Calculated properties

GeSnO3 in Amm2 by DFT (PBEsol) -> calculated bandgap energy 0.90 eV
face-centered cubic scandium by PET-OMat-S (machine-learned potential) -> polycrystalline shear modulus in the Voigt-Reuss-Hill approximation 20.47 GPa, E_VRH 53.91 GPa, elastic stiffness constant C11 63.30 GPa, elastic stiffness constant C12 41.99 GPa, elastic stiffness constant C44 31.63 GPa; vs observed: Sc (P63/mmc): shear modulus = 28.8 GPa (296 K, low reliability), Young's modulus = 74.4 GPa (CRC handbook value)